Calculated properties

According to DFT (PBEsol), In₅GaP₆ (P-4m2) has a lattice parameter along the a axis of 4.099 Å, a c-axis length of 17.43 Å, a density ρ of 4.704 g/cm³, an average nearest-neighbor distance of 2.502 Å, a smallest first-neighbour distance of gallium of 2.409 Å and a longest Ga bond length in the first coordination shell of 2.409 Å.
At the DFT (PBE) level, Mg₆AlSn (P-6m2) (+2.25% isotropic strain within the (11-20) plane) shows a lattice parameter along the a axis of 6.348 Å, a c-axis length of 5.272 Å, a density ρ of 2.684 g/cm³, an average nearest-neighbor distance of 3.067 Å, a smallest first-neighbour distance of magnesium of 3.042 Å and a longest Mg bond length in the first coordination shell of 3.241 Å.
According to DFT (PBE), VRuB (Pmma) has a lattice parameter along the a axis of 10.60 Å, a b-axis lattice constant of 2.954 Å and a c-axis length of 6.218 Å.
At the DFT (PBEsol) level, HfSnO₄ (R-3m) (P = 7.5 GPa) shows a lattice parameter along the a axis of 3.488 Å, a c-axis length of 17.88 Å, a density ρ of 9.552 g/cm³, an average nearest-neighbor distance of 2.152 Å, a smallest first-neighbour distance of tin of 2.156 Å and a longest Sn bond length in the first coordination shell of 2.230 Å.
At the DFT (PBEsol) level, Al₂CoCu (P4/mmm) (+1.6% uniaxial deformation along [110]) shows a lattice parameter along the a axis of 2.869 Å, a c-axis length of 5.891 Å, a density ρ of 6.042 g/cm³, an average nearest-neighbor distance of 2.473 Å, a smallest first-neighbour distance of cobalt of 2.447 Å and a longest Co bond length in the first coordination shell of 2.467 Å.
According to r2SCAN meta-GGA, Pb₂HfZrO₆ (P4/mmm) has a lattice parameter along the a axis of 4.145 Å, a c-axis length of 8.293 Å, a density ρ of 9.090 g/cm³ and an average nearest-neighbor distance of 2.240 Å.
At the DFT (PBE) level, SrSc2SnO6 (R32) (at 4 GPa) shows a lattice parameter along the a axis of 5.641 Å, a c-axis length of 14.04 Å, a density ρ of 5.050 g/cm³, an average nearest-neighbor distance of 2.042 Å, a smallest first-neighbour distance of oxygen of 2.000 Å and a longest O bond length in the first coordination shell of 2.211 Å.
At the DFT (PBEsol) level, AgAuTe (Cmcm) (remark: doubtful) shows a lattice parameter along the a axis of 4.400 Å.
At the DFT (PBEsol) level, cubic germanium telluride (Fm-3m) shows a lattice parameter along the a axis of 5.903 Å, a density ρ of 6.465 g/cm³ and an average nearest-neighbor distance of 2.952 Å. Experimentally, GeTe (Fm-3m) has a = 5.986 Å (diffraction) and a density of 6.14 g/cm³ (halite).
At the r2SCAN meta-GGA level, PtCuAl₄ (Cmmm) shows a lattice parameter along the a axis of 5.711 Å, a b-axis lattice constant of 8.383 Å, a c-axis length of 4.192 Å, a density ρ of 6.066 g/cm³, an average nearest-neighbor distance of 2.524 Å and a smallest first-neighbour distance of platinum of 2.536 Å.
According to DFT (PBE), Sr2MgB2O6 (C2/m) (-1.5% biaxial strain in the (010) plane) has a lattice parameter along the a axis of 8.989 Å, a b-axis lattice constant of 5.225 Å, a c-axis length of 6.102 Å, a density ρ of 4.192 g/cm³, an average nearest-neighbor distance of 1.665 Å and a smallest first-neighbour distance of oxygen of 1.377 Å. As measured, Sr2MgB2O6 (C2/m) has a = 9.046, b = 5.158, c = 6.103 Å (single crystal, 113 K, single-crystal X-ray diffraction, on the paper's own axes).
According to DFT (PBEsol), Li₅Cl₄Br (Immm) (P = 5 GPa) has a lattice parameter along the a axis of 3.494 Å, a b-axis lattice constant of 4.949 Å, a c-axis length of 17.47 Å, a density ρ of 2.819 g/cm³, an average nearest-neighbor distance of 2.433 Å and a smallest first-neighbour distance of bromine of 2.474 Å.